Compound, Symmetry, Case, Theory, Computed smallest direct gap [eV], experimental value
wurtzite zinc telluride, P6_3mc, under biaxial strain of -1.2% in the (0001) plane, HSE06@PBE, 2.262, "ZnTe (P63mc): band gap 2.3 eV (nanostructure, micro-photoluminescence of single nanowires at room temperature)"
potassium chloride, -, -, PBE0@PBE, 7.322, "band gap 8.5 eV (NaCl structure, approximate value)"
MgZn2O3, I-4m2, "+2% biaxial strain in the (100) plane, other dimensions held", HSE06@PBE, 3.075, "MgZn2O3 (alloy, P63mc): band gap 3.99 eV (film, optical transmission)"
hexagonal potassium antimonide, -, -, r²SCAN, 0.824, "band gap 1.1 eV (hexagonal, n-type photocathode)"
rocksaline MgMoN2, -, under biaxial strain of +2% in the (0001) plane, GW (G₀W₀@PBE), 2.014, -
brucite MgH2O2, P-3m1, at 3 GPa, HSE06@PBE, 6.784, -
B3 zinc oxide, -, under biaxial strain of +1.5% in the (001) plane, GW (G₀W₀@PBE), 1.707, "unstrained ZnO (zinc blende, F-43m): band gap 3.27 eV"
antifluorite rubidium sulfide, Fm-3m, under biaxial strain of +2.4% in the (110) plane, HSE, 3.308, -